- (0001)-oriented trigonal Pt₂AuAg₃ surface (P-3m1, no. 164), 7.1 Å slab: r²SCAN+D3(BJ) density of electronic states g(E) within roughly 0.2 eV on either side of the Fermi level 0.398 states/eV per atom
- Y3ZnGa3Ge2 (P31m), neutral Y vacancy, 27-atom cell, from the pure elements: HSE06 (remark: doubtful: it includes the strain energy of another functional's geometry) formation energy E_f 2.50 eV
- hexagonal InGaS₃ (P6₁, no. 169), point defect Va_S× (site 2 of 3), 30-atom cell, μ_i = μ_i(pure element): PBEsol+D3(BJ) (remark: doubtful: it includes the strain energy of another functional's geometry) formation energy E_f 2.42 eV
- hexagonal Ta₄Co₃ (P6/mmm, no. 191), point defect Bᵢ×, supercell size: 28 atoms: HSE06 density of electronic states g(E) within roughly 0.4 eV on either side of the Fermi level 0.525 states/eV per atom
- Cu2TeSe3 (Cc), (010) surface, 11.4 Å film: r2SCAN VBM depth below vacuum 4.81 eV
- rhombohedral NaBa₃RuO₆ (R-3c, no. 167): HSE06 (remark: not the ground state) unit-cell edge length a 10.11 angstrom, c lattice constant 11.87 angstrom; vs experiment: a = 10.107, c = 11.872 Å (diffraction)
- Pd8Cd7AuBi2 (C2): MACE-MPA-0 (machine-learned potential) maximum phonon frequency at Γ (simulation cell) 146.9 cm⁻¹, excess enthalpy over a mechanical mixture of I4/mmm Pd₄Au₄Bi and I4/mmm Pd₄Cd₄Bi -15.34 meV atom⁻¹
- tetragonal FeCu₄Se₄ (I-42m, no. 121): HSE06 calculated electronic band gap 0.00 eV
- (11-20)-oriented rhombohedral CaPuO₄ surface (R-3m, no. 166), 5.8 Å slab: PBEsol+U (remark: doubtful: it includes the strain energy of another functional's geometry) E_surf 0.83 J m-2
- Sc₂InS, (11-20) slab, ~9 Å thick, indexed on the ordered crystal's axes: HSE06 density of electronic states g(E) within roughly 0.2 eV on either side of the Fermi level 0.503 states/eV per atom
- NiAgCu2Al6 (P3m1): EAM (force field) (remark: without LO-TO splitting) ω_max(Γ) 304 cm⁻¹
- Ni₃GeSi₂, (001) slab, approximately 8 Å in thickness, {101}-oriented in the parent tetragonal frame, cobalt in place of the outermost nickel: HSE12s density of electronic states g(E) within roughly 0.2 eV on either side of the Fermi level 0.375 states/eV per atom, DOS spin polarization near E_F -4.10 %, maximum spin magnetic moment on a single atom 1.911 μB